Computed values

With r2SCAN, we obtain for intermetallic ScCuGa₃ (No. 107) a formation enthalpy of -0.39 eV atom⁻¹.

Calculations on ZrPtGe (F-43m) with r2SCAN+rVV10 yield a formation enthalpy of -1.11 eV atom⁻¹.

Calculations on intermetallic NiHg (No. 221) with PBE yield a formation enthalpy of 0.20 eV atom⁻¹.

Calculations on TiAl3-type Pd₃Tl with r2SCAN yield a formation enthalpy of -0.24 eV atom⁻¹.

With HSE06+D3, we obtain for In(TeO₃)Br (No. 14) a formation enthalpy of -1.22 eV atom⁻¹.

With r2SCAN+rVV10, we obtain for Be₃ZnPo₂Te₂ (No. 6) a formation enthalpy of -0.30 eV atom⁻¹.

Calculations on intermetallic Nb₃Ru₂CuSn₃ (No. 9) with r2SCAN yield a formation enthalpy of -0.23 eV atom⁻¹.

Calculations on RhOF (No. 14) with r2SCAN yield a formation enthalpy of -1.26 eV atom⁻¹.

Calculations on KYNi₄As₄ (potassium yttrium nickel arsenide) (No. 123) with r2SCAN yield a formation enthalpy of -0.62 eV atom⁻¹.

Calculations on NiSi₃As (No. 164) with r2SCAN yield a formation enthalpy of -0.23 eV atom⁻¹.

Calculations on brownmillerite Ba₂In₂O₅ with r2SCANh yield a formation enthalpy of -2.32 eV atom⁻¹.

With r2SCAN+rVV10, we obtain for PbICl (No. 164) a formation enthalpy of -1.05 eV atom⁻¹.

With r2SCAN, we obtain for ScNi3 (P63/mmc) a formation enthalpy of -0.40 eV atom⁻¹.

With r2SCAN, we obtain for CdGa₅Te₆ (cadmium gallium telluride) (No. 8) a formation enthalpy of -0.39 eV atom⁻¹.

With PBE, we obtain for intermetallic V₈Pt (No. 164) a formation enthalpy of -0.19 eV atom⁻¹.

With r2SCAN, we obtain for BaCa₃Ti₂O₇(O₂) (No. 26) a formation enthalpy of -3.12 eV atom⁻¹.

Calculations on Li₄SiS₄ (No. 62) with r2SCAN+rVV10 yield a formation enthalpy of -1.34 eV atom⁻¹.

Calculations on Ba₃AlSnF₅ (barium aluminum tin fluoride) (No. 160) with r2SCAN yield a formation enthalpy of -3.20 eV atom⁻¹.

As measured, Sc2S3 (Fddd) has a formation enthalpy of -1171.5 kJ/mol (298 K). With r2SCAN, we obtain for Sc₂S₃ (scandium sulfide) (No. 167) a formation enthalpy of -2.16 eV atom⁻¹.

With r2SCAN+rVV10, we obtain for Li₁₂MgTa₄O₁₇ (lithium magnesium tantalum oxide) (No. 87) a formation enthalpy of -2.72 eV atom⁻¹.

Calculations on Sr₃InP₃ (strontium indium phosphide) (No. 62) with r2SCAN+rVV10 yield a formation enthalpy of -1.17 eV atom⁻¹.

Calculations on CsCuThTe₃ (cesium copper thorium telluride) (No. 63) with r2SCAN yield a formation enthalpy of -1.21 eV atom⁻¹.

With r2SCAN+rVV10, we obtain for PbCd(BO₃)₂ (No. 148) a formation enthalpy of -1.94 eV atom⁻¹.

Calculations on Sr₂NiCoO₆ (strontium nickel cobalt oxide) (No. 164) with r2SCAN+U yield a formation enthalpy of -1.88 eV atom⁻¹.

With r2SCAN+rVV10, we obtain for LaSbTe (No. 139) a formation enthalpy of -1.48 eV atom⁻¹.

Calculations on intermetallic KHf₈Os₆Au₄ (No. 123) with r2SCAN yield a formation enthalpy of -0.59 eV atom⁻¹.

In the lab, Zr2Ga (I4/mcm) shows a formation enthalpy of -160 kJ/mol (give or take 0.022, by direct synthesis calorimetry). Calculations on intermetallic Zr₂Ga (No. 140) with r2SCAN yield a formation enthalpy of -0.53 eV atom⁻¹.

Calculations on NaBaAl4O6N (F-43m) with r2SCAN yield a formation enthalpy of -2.88 eV atom⁻¹.

With r2SCAN, we obtain for Hf₂In₂N (hafnium indium nitride) (No. 194) (spin-unpolarized) a formation enthalpy of -0.90 eV atom⁻¹.

With r2SCAN, we obtain for MgMoO4·H2O (Fddd) a formation enthalpy of -1.95 eV atom⁻¹.

With r2SCAN, we obtain for UPtAl (P-62m) a formation enthalpy of -0.88 eV atom⁻¹.

Calculations on α-Zn₂V₂O₇ with r2SCAN yield a formation enthalpy of -2.24 eV atom⁻¹.